First-principles data

Calculations on a two-dimensional structure of Sb₂Se₂Te (+1.6% biaxial strain in its plane) with PBE+D3(BJ) yield an effective mass of electrons of 0.11 m₀.

Calculations on ZrTa3Si4 (Pm) with GGA-PBE yield a mass density of 9.711 g/cm^3, an average nearest-neighbor distance of 2.533 angstrom, a cell parameter a of 5.075 angstrom, a unit-cell edge length b of 3.807 angstrom, a cell parameter along the c axis of 6.606 angstrom and a β angle of the conventional unit cell of 90.68 degrees.

With r2SCAN meta-GGA, we obtain for rhombohedral manganese metastannate (R3̄, No. 148) (on the lattice of MnGeO3) (remark: doubtful) a theoretical min. direct gap of 1.080 eV.

With PW91, we obtain for ZnO (P42/mnm) (+1% biaxial strain in the (001) plane) a V/N of 12.8 Å³ per atom. In experiments on unstrained ZnO (P63mc), the volume is 11.90 Å³/atom (293 K, diffraction).

With PET-OMat-S (machine-learned potential), we obtain for trigonal CSi₇ (P3m1, No. 156) a V/N of 17.8 Å³ per atom.

Calculations on InLiO (P-42m) with GGA-PBEsol yield a density of states within about 0.4 eV of the Fermi energy of 0.270 states/eV per atom.

Calculations on beta-tin silicon (+3% uniaxial strain along [110]) with GGA-PBE (remark: without LO-TO splitting) yield an ω_max(Γ) of 311 cm-1. As measured, unstrained Si (Fd-3m) has a highest zone-centre phonon of 521 cm⁻¹ (at room temperature, by Raman spectroscopy).

Calculations on rutile germania (P4₂/mnm, No. 136) with GGA-PBEsol yield a mass density of 6.106 g/cm^3, an average nearest-neighbor distance of 1.890 angstrom, a cell parameter a of 4.435 angstrom, a cell parameter along the c axis of 2.893 angstrom and an average Ge-site bond length (6 nearest neighbors) of 1.900 angstrom. Measurements on GeO2 (P42/mnm) find a density of 6.24 g/cm³ (tetragonal) and a = 4.4, c = 2.87 Å (C4 (rutile) type).

Calculations on tetragonal Co-Ni compound CoNi₃ (I4/mmm, No. 139) with GGA-PBEsol yield a density of states within about 0.2 eV of the Fermi energy of 1.281 states/eV per atom, a ⟨vF⟩ of 2.585 10⁵ m/s, a degree of spin polarisation around EF of -74.53 % and a largest single-site spin moment (m_max) of 1.723 μB. When CoNi3 (Fm-3m) is measured, the ordered moment is 1.9 μB (for Co, neutron diffraction).

Calculations on GaAlAsSb (R3m) (+2% biaxial strain in the (0001) plane, other dimensions held) with PET-OMat-S (machine-learned potential) yield an E(ε) − E(0) of 7.960 meV atom⁻¹ and a mean in-plane stress (negative in compression) of 2.280 GPa.

Calculations on MgCd2ZnS4 (Cm) with PET-OMat-S (machine-learned potential) yield a ΔHf of -0.86 eV atom⁻¹.

With revTPSS, we obtain for cubic zinc phosphide (Pn3̄m, No. 224) (remark: doubtful: it includes the strain energy of another functional's geometry) a ΔHf of 0.06 eV atom⁻¹. Experimentally, Zn3P2 (P42/nmc) has a formation enthalpy of -159 kJ/mol (298 K, relative to white phosphorus).

With r2SCAN meta-GGA, we obtain for ScGaO3 (Cm) (remark: without LO-TO splitting) an ω_max(Γ) of 757 cm-1.

With GGA-PBE, we obtain for ZrGa2-type TiAl₂ (+2.25% uniaxial strain along [001], other dimensions held) (remark: without LO-TO splitting) an ω_max(Γ) of 335 cm-1.

Calculations on Bi4Se3 (R-3m) with GGA-PBEsol yield a cell parameter a of 4.263 angstrom, a cell parameter along the c axis of 39.50 angstrom, a mass density of 8.597 g/cm^3 and an average nearest-neighbor distance of 2.954 angstrom. In the lab, Bi4Se3 (R-3m) shows a = 4.27, c = 39.97 Å (laitakarite type).

Calculations on monoclinic LN (C2/m, No. 12) (at 12 GPa) with r2SCAN meta-GGA (remark: doubtful: it includes the strain energy of another functional's geometry) yield an enthalpy with the R3̄c phase taken as zero of 94.04 meV atom⁻¹.

Calculations on rhombohedral ScAl₅N₆ (scandium aluminum nitride) (R3, No. 146) with GGA-PBEsol yield a static dielectric constant κ of 10.0.

With r2SCAN meta-GGA, we obtain for monoclinic Ga₂GeSiO₇ (Cm, No. 8) (on the lattice of In2GeSiO7) (remark: doubtful) a hole eff. mass (directional harmonic avg.) of 3.111 m₀.

With PET-MAD-S 1.6+D3(BJ) (machine-learned potential), we obtain for monoclinic CdZnSSe (Cm, No. 8) a V/N of 23.6 Å³ per atom.

Calculations on tetragonal Hf₂ZrTiO₈ (hafnium zirconium titanium oxide) (P4̄2m, No. 111) (+2.4% biaxial strain in the (001) plane) with r2SCAN meta-GGA (remark: doubtful) yield a hole eff. mass (directional harmonic avg.) of 2.535 m₀ and an E(ε) − E(0) of 16.59 meV atom⁻¹.

With SevenNet-l3i5 (machine-learned potential), we obtain for cubic Ru-Fe-Bi compound Ru₂FeBi (Fm3̄m, No. 225) a longitudinal sound speed in the polycrystalline material of 3.681 km/s, an aggregate shear-wave velocity VS of 0.609 km/s and a Debye temperature from elastic wave velocities of 82.26 K.

With LAK, we obtain for a two-dimensional structure of MoSeTe (+1.5% biaxial strain in its plane) (remark: doubtful) a VBM depth below vacuum of 5.70 eV.

Calculations on trigonal yttrium scandate (P3m1, No. 156) with r2SCAN meta-GGA yield a theoretical bandgap of 4.13 eV. As measured, YScO3 (amorphous) has a band gap of 6.0 eV (film).

With PBE+U, we obtain for CaNi2SnO6 (Amm2) a net spin moment of 0.20 μ_B/atom.